Simulation summary

- BaHfN2 [P4/nmm], K on Ba's site: the study of a defect (r²SCAN, against HSE06's band edges) defect formation energy for a midgap Fermi level, minimized over the allowed atomic chemical potentials 0.95 eV
- Ag5CdCl8 [I-4]: r²SCAN+rVV10 computed bandgap energy 0.00 eV
- TiCr3Al2C2 [P3m1]: r²SCAN shear modulus of elasticity 129 GPa, tensile modulus 303 GPa
- vacancy-ordered double perovskite Cs$_2$SnBr$_6$ [No. 225]: derived from HSE06, and from the study of doping limits (r²SCAN, against HSE06's band edges) separation of the n-type and p-type Fermi-level pinning energies 2.82 eV
- Cs2SeS [Imm2]: r²SCAN net spin moment 0.00 μB/atom
- Co$_7$Ni$_5$ [No. 25]: r²SCAN volume per atom 10.6 Å3/atom
- 2H-AgInO2 [P63/mmc]: r²SCAN+rVV10 crystallographic density D$_x$ 7.26 g/cc, decomposition energy (negative if stable) -22 meV per atom, cohesive energy per atom 4.15 eV per atom
- BaMn$_2$Ru$_4$O$_{11}$ [No. 15]: r²SCAN crystallographic density D$_x$ 6.78 g/cc, decomposition energy (negative if stable) 24 meV per atom, cohesive energy per atom 5.25 eV per atom, DOS(E$_F$) 0.29 per eV per atom
- CdI2-type HfTe$_2$: r²SCAN volume per atom 32.5 Å3/atom
- 1:2 ordered perovskite Ba$_3$ZnTa$_2$O$_9$: QSGW with the vertex vertex-corrected QSGW band gap 6.27 eV, E$_g$^dir (QSGW + vertex) 6.49 eV
- La$_4$CoSn$_8$ [No. 25]: r²SCAN maximum local magnetic moment 1.35 μ_B, magnetization 0.00 T, magnitude of the spin polarisation P at the Fermi energy 0.00 %
- Mn3Pt7 [Cmmm]: r²SCAN maximum local magnetic moment 4.09 μ_B, magnetization 0.00 T, magnitude of the spin polarisation P at the Fermi energy 0.00 %, FM stabilisation energy against the most favourable competing order -60 meV per magnetic atom
- NiTe$_7$Se$_8$O$_{32}$ [No. 1]: r²SCAN (remark: the magnetic order is undecided) net spin moment 0.04 μB/atom
- K3Pt4In4 [I-43m]: r²SCAN net spin moment 0.00 μB/atom
- (0001) Zr$_3$TaSe$_8$ surface [No. 164]: r²SCAN+D4 surface energy γ 0.13 J/m2
- BaZn$_{11}$ [No. 141]: r²SCAN ΔE$_f$ -0.19 eV per atom
- Sr$_4$V$_3$O$_{10}$ [No. 139]: r²SCAN shear modulus of elasticity 97 GPa, tensile modulus 244 GPa
- (230) Ag$_2$MgSiS$_4$ surface [No. 7]: r²SCAN+rVV10 (remark: perhaps lowered by a distortion) surface energy γ 0.54 J/m2
- Mn$_3$O$_2$F$_4$ [No. 136]: r²SCAN+U volume per atom 11.8 Å3/atom
- Pt$_2$Cu$_3$ [No. 166]: r²SCAN shear modulus of elasticity 79 GPa, tensile modulus 210 GPa
- TaNbSe [P4/nmm]: r²SCAN+rVV10 crystallographic density D$_x$ 10.38 g/cc, decomposition energy (negative if stable) -11 meV per atom, cohesive energy per atom 6.56 eV per atom, DOS(E$_F$) 0.57 per eV per atom
- (101) α-Zr$_5$Si$_4$ surface: r²SCAN surface energy γ 1.89 J/m2
- Zr$_3$AlN [No. 63]: r²SCAN+rVV10 crystallographic density D$_x$ 6.01 g/cc, decomposition energy (negative if stable) -42 meV per atom, cohesive energy per atom 6.42 eV per atom, DOS(E$_F$) 0.51 per eV per atom
- CdAl4Sb4S [I-4]: a search for surface states (r²SCAN) (remark: may differ on a face or cut of like energy) computed energy range of the band gap covered by surface states 0.42 eV, computed in-gap extent of occupied surface states above the bulk VBM 0.03 eV, computed extent of unoccupied surface states into the band gap 0.40 eV
- LiMgZr [No. 129]: r²SCAN crystallographic density D$_x$ 3.11 g/cc, decomposition energy (negative if stable) 17 meV per atom, cohesive energy per atom 3.01 eV per atom, DOS(E$_F$) 0.52 per eV per atom
- Sr$_6$Nb$_7$O$_{21}$ [No. 148]: r²SCAN bulk modulus B 194 GPa
- Zr2Ga [I4/mcm]: r²SCAN ΔE$_f$ -0.53 eV per atom [experiment: formation enthalpy = -0.5535 eV/atom (powder, high-temperature direct synthesis calorimetry)]
- orthorhombic W$_2$C, dilute In impurity: r²SCAN solution energy of In 2.90 eV, E$_{sol}$(In) at the solubility limit 2.90 eV, ΔV per In atom 4.7 Å3
- Sc3Zn3O [Fd-3m]: r²SCAN net spin moment 0.00 μB/atom
- Nb$_7$SbSi$_8$O$_{32}$ [No. 121]: r²SCAN maximum local magnetic moment 0.55 μ_B, magnetization 0.00 T, FM stabilisation energy against the most favourable competing order -9 meV per magnetic atom
- Rb$_{16}$MgFe$_{15}$F$_{48}$ [No. 69]: r²SCAN+U maximum local magnetic moment 3.46 μ_B, magnetization 0.04 T, FM stabilisation energy against the most favourable competing order -31 meV per magnetic atom
- Ca(OH)$_2$-II: r²SCAN ΔE$_f$ -2.00 eV per atom [experiment: Ca(OH)2 (P-3m1): formation enthalpy = -986.59 kJ/mol (298 K)]